Calculated properties

We ran r²SCAN on LaB₂N₃ [#193] (remark: without LO-TO splitting) and found that its highest optical phonon frequency at Γ is 1164 1/cm.
We ran r²SCAN on LiY₂AgS₄ [#12] (remark: without LO-TO splitting) and found that its highest optical phonon frequency at Γ is 285 1/cm.
When ErBiO₃ [#161] is calculated with r²SCAN (remark: without LO-TO splitting), the highest optical phonon frequency at Γ is 631 1/cm.
As measured, BiTeBr (P3m1) has a highest zone-centre phonon of 152 cm⁻¹ (ambient-pressure layered phase, BiTeI type, single crystal, 300 K, Raman spectroscopy). We ran r²SCAN+D4 on BiTeBr [P3m1] (remark: without LO-TO splitting) and found that its highest optical phonon frequency at Γ is 161 1/cm.
We ran r²SCAN+rVV10 on RbNaAl₂Se₄ [#97] (remark: without LO-TO splitting) and found that its highest optical phonon frequency at Γ is 410 1/cm.
When LiPbCl₃ [#161] is calculated with r²SCAN (remark: without LO-TO splitting), the highest optical phonon frequency at Γ is 268 1/cm.
We ran r²SCAN on caesium aluminate (CsAlO₂) [#227] (remark: without LO-TO splitting) and found that its highest optical phonon frequency at Γ is 898 1/cm.
When Tl₂Ba₃N₄ [#52] is calculated with r²SCAN (remark: without LO-TO splitting), the highest optical phonon frequency at Γ is 489 1/cm.
When NaN3 [C2/m] is calculated with HSE06 (remark: without LO-TO splitting), the highest optical phonon frequency at Γ is 2230 1/cm.
We ran r²SCAN on lead metaborate (PbB₂O₄) [#148] (remark: without LO-TO splitting) and found that its highest optical phonon frequency at Γ is 1499 1/cm.
We ran HSE06 on LiHgB₃O₆ [#4] (remark: without LO-TO splitting) and found that its highest optical phonon frequency at Γ is 1580 1/cm.
When TlPd₂S₃ [#166] is calculated with r²SCAN (remark: without LO-TO splitting), the highest optical phonon frequency at Γ is 320 1/cm.
When MgBe2Cl6 [C2] is calculated with r²SCAN+rVV10 (remark: without LO-TO splitting), the highest optical phonon frequency at Γ is 629 1/cm.
We ran r²SCAN on Rb₂Cd₂W₃O₁₂ [#146] (remark: without LO-TO splitting) and found that its highest optical phonon frequency at Γ is 972 1/cm.
We ran r²SCAN on trisodium niobate (Na₃NbO₄) [#12] (remark: without LO-TO splitting) and found that its highest optical phonon frequency at Γ is 702 1/cm.
When potassium tricyanomethide (KC₄N₃) [#2] is calculated with r²SCAN (remark: without LO-TO splitting), the highest optical phonon frequency at Γ is 2287 1/cm.
When RbBeAs [#12] is calculated with HSE06 (remark: without LO-TO splitting), the highest optical phonon frequency at Γ is 643 1/cm.
When orthorhombic trilithium hexafluoroaluminate is calculated with r²SCAN+rVV10 (remark: without LO-TO splitting), the highest optical phonon frequency at Γ is 700 1/cm.
We ran r²SCAN+rVV10 on Rb₂TeI₂Cl₄ [#12] (remark: without LO-TO splitting) and found that its highest optical phonon frequency at Γ is 267 1/cm.
We ran r²SCAN on cesium fluoroborate (CsBF₄) [#216] (remark: without LO-TO splitting) and found that its highest optical phonon frequency at Γ is 1058 1/cm.
When LiAuSe [#63] is calculated with HSE06 (remark: without LO-TO splitting), the highest optical phonon frequency at Γ is 350 1/cm.
When zinc selenite (ZnSeO₃) [#62] is calculated with HSE06 (remark: without LO-TO splitting), the highest optical phonon frequency at Γ is 822 1/cm.
When KAgBr₂ [#166] is calculated with r²SCAN (remark: without LO-TO splitting), the highest optical phonon frequency at Γ is 138 1/cm.
When NaAcO2 [R-3m] is calculated with r²SCAN (remark: without LO-TO splitting), the highest optical phonon frequency at Γ is 400 1/cm.
When LiCaScN₂ [#156] is calculated with r²SCAN+rVV10 (remark: without LO-TO splitting), the highest optical phonon frequency at Γ is 612 1/cm.
When Na3(SeO4)F [P-43m] is calculated with r²SCAN (remark: without LO-TO splitting), the highest optical phonon frequency at Γ is 882 1/cm.
When NaPb₂Br₅ [#140] is calculated with r²SCAN+rVV10 (remark: without LO-TO splitting), the highest optical phonon frequency at Γ is 149 1/cm.
When scheelite-type thorium orthogermanate is calculated with r²SCAN (remark: without LO-TO splitting), the highest optical phonon frequency at Γ is 774 1/cm.
We ran HSE06 on Ba2AgSb [Fm-3m] (remark: without LO-TO splitting) and found that its highest optical phonon frequency at Γ is 89 1/cm.
We ran r²SCAN+rVV10 on SrB2C2 [I4/mcm] (remark: without LO-TO splitting) and found that its highest optical phonon frequency at Γ is 1253 1/cm.
We ran HSE06 on β-strontium carbodiimide (remark: without LO-TO splitting) and found that its highest optical phonon frequency at Γ is 2061 1/cm.
We ran r²SCAN on lutetium orthoaluminate (LuAlO₃) [#194] (remark: without LO-TO splitting) and found that its highest optical phonon frequency at Γ is 850 1/cm.